First-principles data

Compound; Space group; Case; Theory; Remark; Result; experiment
Ca2CoNiO2; I-42m; -; r²SCAN; doubtful: it includes the strain energy of another functional's geometry; energy relative to the composition-weighted average of CaNiO and CaCoO in their P42/mmc forms 21.68 meV per atom; -
Ga5CuTi4; P4/m; (101) slab, 13.1 Å slab; GAM; -; WF 3.8 eV; -
NbTa4C4; I4/m; (001) slab, 6.7 Å slab; r²SCAN; doubtful; mean density of states in a window of roughly ±0.2 eV centred on E_F 0.356 states/eV per atom; -
Ag2Cu7; P-31m; (11-20) surface, 6.8 Å film; r²SCAN+D3(BJ)-ATM; doubtful: it includes the strain energy of another functional's geometry; γ_surf 1.6 J/m2; -
Cu2SiS3; Cmc21; Br substituting for S (next to 3 Cu and 1 Si), 1 in 18; DSH; -; "theoretical width of the largest electronic gap close to E_F 1.297 eV; theoretical highest occupied to lowest unoccupied eigenvalue gap 1.297 eV; net spin magnetization integrated over the cell 1 μ_B; largest atomic spin magnetic moment 0.185 μ_B"; undoped Cu2SiS3 (Cc): band gap 2.56 eV (powder)
α-SnO; P4/nmm; Tl substituting for Sn, 12.5% Tl; LDA; -; mean density of states in a window of roughly ±0.4 eV centred on E_F 0.114 states/eV per atom; -
ZnFe2Hf2; P4/mbm; neutral hafnium vacancy (VHf), periodic cell with 30 atoms; GGA-PBEsol; -; "mean density of states in a window of roughly ±0.4 eV centred on E_F 0.970 states/eV per atom; spin polarization near the Fermi level -11.91 %; largest atomic spin magnetic moment 2.749 μ_B"; -
SnV4C2Se; P-6m2; (11-20) slab, 7.7 Å slab; HISS; -; theoretical electronic band gap 0.0 eV; -
melilite-type CuBa2Ge2O7; -; (100) slab, 4.2 Å slab; HISS; -; theoretical electronic band gap 4.3 eV; -
ordered Ga1.5Al1.5BP4; R3m; -; HSE; -; "theoretical width of the largest electronic gap close to E_F 1.526 eV; theoretical highest occupied to lowest unoccupied eigenvalue gap 1.526 eV"; -
NbRuAu; Cmcm; (100) surface, 6.1 Å film; r²SCAN; -; "mean NN distance 2.591 angstrom; slab thickness d between the centres of the outermost atoms 4.763 angstrom; shortest interatomic distance d_min 2.503 angstrom"; -
HgZn5Se6; R3; neutral Hg-on-Se antisite (site 3 of 4), 24-atom cell, from the pure elements; LDA; doubtful: it includes the strain energy of another functional's geometry; defect formation energy 4.2 eV; -
Zn2Hf3; P4/mmm; (110) slab, 9.1 Å slab; r²SCAN; -; "mean NN distance 2.825 angstrom; slab thickness d between the centres of the outermost atoms 7.115 angstrom; shortest interatomic distance d_min 2.739 angstrom"; -
KGaPo2; I4/mcm; -; WC; -; electron band mass 0.23 m_e; -
Ba3SiCl2; Immm; neutral chlorine vacancy (VCl), periodic cell with 30 atoms; r²SCAN; -; "mean outward relaxation of the nearest neighbours around the defect 0.010 angstrom; largest displacement of a host atom 0.033 angstrom"; -
Zn2Rh2Ba; I4/mmm; (100) slab, 11.2 Å slab; vdW-DF3-opt2; doubtful: it includes the strain energy of another functional's geometry; γ_surf 1.2 J/m2; -
Rh4Mg8Ca; I4/mmm; palladium replacing rhodium (PdRh), Pd doping level: 25%; OFR2; doubtful: the average over energy may be far from the value at the Fermi level itself, and can even change the other way; mean density of states in a window of roughly ±0.4 eV centred on E_F 0.465 states/eV per atom; -
Y2MgSe3; -; slab model of the (001) surface, around 9 Å in thickness, indices relative to the ordered structure's axes, outermost Y exchanged for Lu; GGA-PBEsol; -; "mean NN distance 2.733 angstrom; thickness between the outermost atoms 5.903 angstrom; distance from a substituted site to the nearest host atom in the film 2.662 angstrom"; -
NiScNO; Pmmm; -; HSE; -; largest atomic spin magnetic moment 1.646 μ_B; -
CaSrSb; I4/mmm; silicon replacing antimony (SiSb), 1/10 substitution; r²SCAN+rVV10; -; "net spin magnetization integrated over the cell 1 μ_B; largest atomic spin magnetic moment 0.027 μ_B"; -
Sr2BiSbV2O10; P1; -; MS1; doubtful: it includes the strain energy of another functional's geometry; ΔH_f -2.4 eV/atom; -
Cr; Pm-3n; lithium at a substitutional site (LiCr) (14-fold site), 1/32 substitution; r²SCAN; -; substitution energy E_sub 2.3 eV; -
HgHI; P1; 2D form, 1 monolayer; GLLB-SC; doubtful; hole effective mass m_h* harmonically averaged over directions 3.418 m_e; -
VSiTe; P4/nmm; sheet, 2 layers; WC; -; mean density of states in a window of roughly ±0.2 eV centred on E_F 0.650 states/eV per atom; -
Ce2GeBr2; P-3m1; -; rev-vdW-DF2; doubtful: the average over energy may be far from the value at the Fermi level itself, and can even change the other way; mean density of states in a window of roughly ±0.4 eV centred on E_F 2.916 states/eV per atom; -
Mn7Nb6; R-3m; (10-11) slab, 4.1 Å slab; GGA-PBEsol; -; "mean NN distance 2.302 angstrom; slab thickness d between the centres of the outermost atoms 3.382 angstrom; shortest interatomic distance d_min 2.092 angstrom"; -
ordered CaMg5Al0.5Ga1.5; C2; -; PET-OMat-S (machine-learned potential); -; bulk modulus B 38 GPa; -
PtSSe; P-3m1; 2D form, 2 monolayers; HSE06+BSE; -; "binding energy E_b of the lowest-energy direct exciton 0.320 eV; lowest optically allowed excitonic transition energy 1.338 eV"; -
chalcopyrite ZnGeAs2; -; manganese replacing germanium (MnGe), 1/8 substitution; r²SCAN; -; "lattice parameter along the a axis 5.681 angstrom; cell length c 11.17 angstrom; mean distance between the dopant and its 4 nearest neighbours 2.434 angstrom; change in average atomic volume -0.100 %"; -
GaZn2Co2; P4/mbm; (100) slab, 11.8 Å slab; GGA-PBEsol; -; WF 4.4 eV; -
V2WSi3Ge3; C2; -; vdW-DF3-opt1; -; mean density of states in a window of roughly ±0.4 eV centred on E_F 0.438 states/eV per atom; -
AuHgNi10; C2/m; -; HSE; doubtful: the cell isn't fully relaxed; net magnetization 0.7 μ_B/atom; -